With DFT (r2SCAN), we obtain for ZrScTi2Ni8Ga4 [I4/mmm] an average volume per atom of 13.1 Å3/atom.
Calculations on Pb3SnTi2O9 [Pm] with DFT-LDA (remark: doubtful) yield a directional harmonic mean hole mass ⟨1/m_h*⟩⁻¹ of 0.577 m₀.
Calculations on Cs2PdHg2Cl8 [C2/m] (in the Rb2PdHg2Cl8 lattice) with WC (remark: doubtful: it relaxed to a cell whose proportions differ from the given one's by over 8%) yield a directional harmonic mean hole mass ⟨1/m_h*⟩⁻¹ of 1.671 m₀.
With DFT (PBEsol), we obtain for YCo2Si2 [Fmmm] (on the lattice of UCo2Si2) a density of states N(E) averaged over approximately E_F ± 0.4 eV of 0.626 states/eV per atom.
Calculations on Ca5Au4Pb [P4/mmm] with DFT (r2SCAN) (remark: doubtful) yield a density of states N(E) averaged over approximately E_F ± 0.2 eV of 0.521 states/eV per atom.
Calculations on ordered GaSe0.5S0.5 [P2/m] with hybrid DFT (HSE06) yield a calculated lowest direct bandgap of 2.569 eV and a directional harmonic mean hole mass ⟨1/m_h*⟩⁻¹ of 0.577 m₀.
With r2SCAN+rVV10, we obtain for CaAl2ZrO6 [R32] a directional harmonic mean hole mass ⟨1/m_h*⟩⁻¹ of 1.003 m₀.
With DFT (r2SCAN), we obtain for Sc2Cu6Ge [C2/m] (uniaxially strained by +1.5% along [100]) (remark: doubtful) a strain energy of 1.481 meV atom⁻¹.
Calculations on CuBiW2O8 [P1] with AM05 yield a calculated lowest direct bandgap of 1.210 eV. In experiments on it, the smallest direct gap is 1.95 eV (powder, optical absorption).
With mBEEF, we obtain for WMoCo [P3m1] a calculated band gap of 0.00 eV.
With DFT (r2SCAN), we obtain for V3Mo2Cr4 [P-3m1] (+4.5% shear strain between [1-100] and [11-20]) a mean nearest-neighbour (NN) spacing of 2.491 Å, a minimum first-shell distance around Cr of 2.470 Å and a longest center-to-vertex distance in the Cr coordination polyhedron of 2.619 Å.
With DFT (r2SCAN), we obtain for rhombohedral Lu6MoO12 a directional harmonic mean hole mass ⟨1/m_h*⟩⁻¹ of 2.091 m₀.